Calculated properties

With HSE06+D3(BJ), we obtain for CH5NO2 in Pc, monoclinic an average volume per atom of 9 A^3/atom.
With optB88-vdW, we obtain for Hf4Se3S5 in P3m1, trigonal an average volume per atom of 24 A^3/atom.
With GFN1-xTB (tight binding), we obtain for Ge2SiC in P-4m2, tetragonal an average volume per atom of 18 A^3/atom.
Calculations on Rb2Mg2PSb in P4mm, tetragonal with PET-MAD-S 1.6 (machine-learned potential) yield an average volume per atom of 30 A^3/atom.
Calculations on intermetallic HfZnNiAl in P63mc, hexagonal with r²SCAN+SOC yield an average volume per atom of 15 A^3/atom.
With HSE, we obtain for PbSbO2I in I4mm, tetragonal an average volume per atom of 22 A^3/atom.
With MACE-MPA-0 (machine-learned potential), we obtain for Sr4La2AlInO2 in I4/mmm an average volume per atom of 27 A^3/atom.
With r²SCAN, we obtain for intermetallic HfNbAg in P4/nmm, tetragonal an average volume per atom of 19 A^3/atom.
Calculations on r-BN in R3m, rhombohedral (-0.75% biaxial strain in the (0001) plane) with r²SCAN+rVV10 yield an average volume per atom of 9 A^3/atom. In experiments on unstrained BN (F-43m), the volume is 5.91 Å³/atom (diffraction).
Calculations on Ca4S3Se in P4/mmm, tetragonal (at 0.5 GPa) with r²SCAN+SOC yield an average volume per atom of 24 A^3/atom.
Calculations on Cu2HgSiSTe3 in Cm with GGA-PBEsol yield an average volume per atom of 25 A^3/atom.
With LDA, we obtain for Ga2AlPAs2 in I-4m2 (-0.8% biaxial strain in the (001) plane) an average volume per atom of 21 A^3/atom.
Calculations on Li2ZnGeTe4 in I-4, tetragonal with r²SCAN yield an average volume per atom of 30 A^3/atom.
With PET-OMat-S (machine-learned potential), we obtain for intermetallic FeMn4 in I4/m, tetragonal an average volume per atom of 11 A^3/atom.
With r²SCAN, we obtain for Al in P6/mmm, hexagonal an average volume per atom of 16 A^3/atom. In experiments on Al (Fm-3m), the volume is 16.60 Å³/atom (diffraction).
Calculations on KHI2 in R-3m with HSE yield an average volume per atom of 47 A^3/atom.
Calculations on copper zirconium chloride (Cu2ZrCl6) in R-3, rhombohedral with PET-OMat-S+D3(BJ) (machine-learned potential) yield an average volume per atom of 22 A^3/atom.
Calculations on CuPt-ordered Ga2PAs in R3m with PET-OMAD-S (machine-learned potential) yield an average volume per atom of 21 A^3/atom.
With r²SCAN, we obtain for mercury zinc telluride (Hg3Zn2Te5) in I-4m2, tetragonal (+1.2% uniaxial strain along [001]) an average volume per atom of 33 A^3/atom.
Calculations on intermetallic Pd5Ag3 in Cmmm, orthorhombic with HSE yield an average volume per atom of 16 A^3/atom.
Calculations on yttrium indium nitride (YInN2) in P3m1, trigonal with AM05 yield an average volume per atom of 17 A^3/atom.
With BLYP, we obtain for intermetallic CsRbCa2Bi2 in P4mm, tetragonal an average volume per atom of 48 A^3/atom.
With GGA-PBEsol, we obtain for mercury zinc cadmium selenide (Hg2ZnCd3Se6) in P1, triclinic an average volume per atom of 27 A^3/atom.
With r²SCAN, we obtain for magnesium vanadium sulfide (MgV2S6) in C2/m, monoclinic an average volume per atom of 23 A^3/atom.
Calculations on Ti2PtNiGe2 in R3m (-2% uniaxial strain along [0001]) with GGA-PBEsol yield an average volume per atom of 16 A^3/atom.
With GGA-PBEsol, we obtain for ScZrIr2 in Fm-3m an average volume per atom of 17 A^3/atom.
Calculations on intermetallic Ti2Ni in I4/mmm, tetragonal with PET-OMAD-S (machine-learned potential) yield an average volume per atom of 14 A^3/atom. When Ti2Ni (Fd-3m) is measured, the volume is 15.11 Å³/atom (diffraction).
With GGA-PBEsol, we obtain for Lu2AuZn in Pm an average volume per atom of 21 A^3/atom.
Calculations on radium palladium bromide (RaPdBr6) in R-3m, rhombohedral with GGA-PBEsol yield an average volume per atom of 30 A^3/atom.
With r²SCAN+D3(BJ)-ATM+SOC, we obtain for HfW2O8 in P-3m1 (-0.8% biaxial strain in the (0001) plane) an average volume per atom of 16 A^3/atom.
Calculations on RuO4 in I-42m with PET-MAD-S 1.6+D3(BJ) (machine-learned potential) yield an average volume per atom of 15 A^3/atom.
Calculations on Na2Ca2AsP in P-4m2, tetragonal with optB86b-vdW yield an average volume per atom of 26 A^3/atom.